DFT results

When MgNi (Pm-3m) is calculated with r²SCAN, the energy of the cheapest swap of two unlike atoms is 1.18 eV. When a Pd1 Ti1 Zr1(011) slab (Amm2) is calculated with r2SCAN+rVV10, the surface energy is 2.04 J/m². When Ag2In2TeSe3 (C2) is calculated with r2SCAN+rVV10, the formation energy is -0.45 eV per atom. We ran r²SCAN on the (041) surface of Cu5Ge2 (Cmcm) and found that its work function is 4.60 eV. When the (113) surface of MgZrPt6 (P4/mmm) is calculated with r²SCAN, the work function is 4.81 eV. We ran r2SCANh on Bi11Sc12NbO48 (C2) and found that its theoretical band gap with spin-orbit coupling is 2.65 eV, its density is 6.88 g/cm³ and its energy above competing phases is 28 meV/atom. When Ba2GdNbO6 (I4/m) is calculated with r²SCAN, the volume is 15.4 Å³ per atom. When it is measured, the volume is 15.33 Å³/atom (diffraction). When lithium calcium silicate (I-42m) is calculated with HSE06, the theoretical least direct gap is 7.70 eV, the density is 2.95 g/cm³ and the energy above competing phases is -9 meV/atom. We ran r2SCAN+rVV10 on an Ag1 F5 Pd2(110) slab (C2/m) (remark: a learned potential puts a cut that couldn't be used 0.30 J/m² lower; the crystal distorts in a learned potential) and found that its semilocal electron affinity is 5.41 eV and its semilocal ionisation energy is 6.17 eV. We ran r²SCAN on the (10-10) surface of Zr5Pb3Te (P63/mcm) (remark: on the Zr side of (10−10), next to Zr) and found that its barrier to splitting adsorbed H2 in r2SCAN is 0.06 eV, its transition-state energy for splitting H2 in r2SCAN is -0.49 eV and its energy of H2's fragments side by side in r2SCAN is -2.82 eV. When Bi11 F36 Pb1 (C2) is calculated with r2SCAN0, the theoretical least direct gap is 3.45 eV, the density is 8.64 g/cm³ and the energy above competing phases is 27 meV/atom. We ran HSE06 on chalcopyrite ZnSiP2 (I-42d) and found that its theoretical least direct gap is 1.96 eV. When ZnSiP2 (I-42d) is measured, the smallest direct gap is 3.03 eV (80 K, thermoreflection). When an I1 La5 Sb4(105) slab (Immm) is calculated with r2SCAN+rVV10, the surface energy is 0.65 J/m². When Ba23Sr8PdO32 (P4/mmm) is calculated with r2SCAN0 (remark: the magnetic order is undecided), the largest atomic moment is 1.36 μB and the magnetisation is 0.02 T. When silver(II) fluoride (Pbcn) is calculated with r2SCAN+rVV10, the theoretical band gap is 0.84 eV. In the lab, AgF2 (alpha-AgF2, Pbca) shows a band gap of 2.2 eV (ceramic, spectroscopic ellipsometry). We ran r2SCAN+U on MnSc2O4 (Fd-3m) and found that its formation energy is -3.38 eV per atom. We ran derived from a search for surface states (r2SCAN) on La1 O6 Sc1 Te1 (P-31c) and found that its share of the crystal's semilocal gap that the face keeps is 69 %. We ran r²SCAN on cesium hexafluoroantimonate (R-3) and found that its net magnetic moment is 0.00 μB per atom. We ran r²SCAN on Y12Ni6Cd (Im-3) and found that its volume is 24.2 Å³ per atom. When a neutral vacant O site in orthorhombic perovskite sodium uranate(V) (under oxygen-rich conditions) is calculated with r2SCAN+U, the formation energy is 5.30 eV. We ran r²SCAN on Ge2 Ni3 Sc1 (C2/m) (remark: the magnetic order is undecided) and found that its largest atomic moment is 0.23 μB, its magnetisation is 0.04 T, its size of the spin polarisation at Fermi level is 5 % and its lead of parallel spins over the best other order is 0.0 meV per magnetic atom. When a Co4 Pt1(101) slab (I4/m) is calculated with r2SCAN+rVV10, the work function is 4.39 eV. We ran r²SCAN on an Al1 Cu1 Ti1(100) slab (Amm2) and found that its adsorption energy of F by r2SCAN is -2.05 eV. When Al3 La2 Pd4 (Cmce) is calculated with r²SCAN, the resistivity at 300 K is 155.2 μΩ cm.